Calculated properties

crystal & symmetry & case & theory & remark & result & measured \\
\hline
BST50 & Pm, #6 & +3% uniaxial strain along [100] & DFT-PBE & - & longest center-to-vertex distance in the Ti coordination polyhedron 2.328 Å; average transverse strain -1.005 % & - \\
hafnium germanate & Cmmm, #65 & +1.5% biaxial strain in the (001) plane & MS2 & - & computed direct band gap 1.996 eV & - \\
SnGe2N4 & P21/m, #11 & -1% biaxial strain in the (100) plane & MACE-MPA-0 (machine-learned potential) & - & total energy per atom referenced to zero strain 2.218 meV per atom; ⟨σ∥⟩ (tension positive) -2.531 GPa & - \\
α-cristobalite SiO2 & P41212 & - & BKS (force field) & - & average volume per atom 13.2 Å3/atom & volume = 14.35 Å³/atom (diffraction) \\
Lu3Mn2O7 & I4/mmm, #139 & - & PBE+U & - & cell length a 3.856 Å; unit cell dimension c 19.58 Å & - \\
Ba3P & P63/mcm, #193 & at 4 GPa & DFT-r2SCAN & - & computed bandgap 0.00 eV & - \\
hexagonal yttrium oxide & P-3m1, #164 & +1.5% shear strain between [11-20] and [0001] & DFT (LDA) & - & computed direct band gap 4.676 eV & unstrained Y2O3 (Ia-3): band gap = 5.6 eV (approximate value) \\
ordered Mg0.5Cd0.5S & P3m1, #156 & on the lattice of MgCdSe2 & HSE06@PBE & - & computed direct band gap 2.361 eV & - \\
ordered Sn0.25Si0.75O2 & C2, #5 & - & DFT-PBEsol & - & Hill-averaged shear modulus GH 22.55 GPa; VRH Young's modulus 38.72 GPa & - \\
Ti2Si3C5 & P3m1, #156 & - & DFT-r2SCAN & doubtful & directionally averaged hole effective mass (harmonic mean) 0.899 m0 & - \\
ScZnAlO4 & R3m, #160 & - & vdW-DF-cx & - & electron effective mass 0.41 m0 & - \\
HfPtS4 & P2/m, #10 & +1.5% biaxial strain in the (100) plane & r2SCAN+D3(BJ) & - & average volume per atom 20.8 Å3/atom & - \\
CaHf2O5 & Cmcm, #63 & +1.5% biaxial strain in the (001) plane, other dimensions held & DFT-r2SCAN & - & total energy per atom referenced to zero strain 7.185 meV per atom; ⟨σ∥⟩ (tension positive) 5.542 GPa & - \\
ordered Si0.875Ge0.125 & P-43m, #215 & +1.2% biaxial strain in the (001) plane & DFT-r2SCAN & - & total energy per atom referenced to zero strain 3.204 meV per atom; ⟨σ∥⟩ (tension positive) 2.082 GPa & - \\
TaW2Mo2C5 & P3m1, #156 & P3m1 order with 7% unlike pairs & DFT-r2SCAN & - & average volume per atom 10.6 Å3/atom & - \\
NiAs-type platinum monobismuthide & - & - & MACE-MPA-0 (machine-learned potential) & - & average volume per atom 23.6 Å3/atom & volume = 22.13 Å³/atom (diffraction) \\
cubic hafnium oxide & Fm-3m, #225 & at 6 GPa & DFT-PBE & without LO-TO splitting & highest optical phonon frequency at Γ 583 1/cm & HfO2 (P21/c) at ambient pressure: highest zone-centre phonon = 773 cm⁻¹ (Raman scattering) \\
AuInS2 & P3m1, #156 & - & DFT-PBEsol & - & cell length a 4.105 Å; unit cell dimension c 6.643 Å; calculated density 6.439 g/cm³; mean nearest-neighbour distance 2.455 Å & - \\
TiSi6C7 & R3m, #160 & - & DFT-PBEsol & - & cell length a 3.104 Å; unit cell dimension c 53.84 Å; calculated density 3.332 g/cm³; mean nearest-neighbour distance 1.897 Å; shortest C–neighbor distance in the first coordination shell 1.878 Å; longest center-to-vertex distance in the C coordination polyhedron 2.056 Å & - \\
Hf3ZrSe8 & P-42m & - & RPBE & doubtful: it includes the strain energy of another functional's geometry & E_f -0.93 eV/atom & - \\
RhIrO4 & Pmn21, #31 & +2.25% uniaxial strain along [100] & DFT-PBEsol & - & cell length a 3.195 Å; unit-cell edge length b 8.880 Å; unit cell dimension c 4.446 Å; calculated density 9.455 g/cm³; mean nearest-neighbour distance 1.942 Å; shortest Rh–neighbor distance in the first coordination shell 1.933 Å & - \\
SnGe3SSe3 & Pm, #6 & - & DFT (LDA) & - & average volume per atom 21.8 Å3/atom & - \\
PbGe & I-4m2, #119 & on the lattice of PbSn & DFT-PBE & - & computed bandgap 0.00 eV & - \\
Li2MnO2F & Cc, #9 & +2% biaxial strain in the (001) plane & DFT-PBE & - & largest local magnetic moment (spin contribution) 3.575 μB & - \\
Na4MgCd & I422 & - & WC & - & computed bandgap 0.00 eV & - \\
Ti2Nb3C2N3 & Amm2, #38 & - & DFT-PBE & - & E_f -0.81 eV/atom & - \\
Li2NbBiSe6 & R-3 & at 3 GPa & DFT-PBEsol & - & electronic density of states near the Fermi level (within about 0.2 eV) 0.517 states/eV per atom & - \\
MgCdZnO3 & Cm, #8 & - & SevenNet-l3i5 (machine-learned potential) & without LO-TO splitting & highest optical phonon frequency at Γ 541 1/cm & - \\
BVSi2 & R3m, #160 & - & MACE-MPA-0 (machine-learned potential) & - & average volume per atom 11.9 Å3/atom & - \\
CdV2N2O10 & Fdd2 & - & DFT-r2SCAN & - & largest local magnetic moment (spin contribution) 1.070 μB & - \\
mercuric fluoride & P42/mnm, #136 & - & PBE+D4 & - & computed direct band gap 1.079 eV & - \\
TiNiAl & Amm2, #38 & - & MEAM (force field) & - & average volume per atom 14.1 Å3/atom & - \\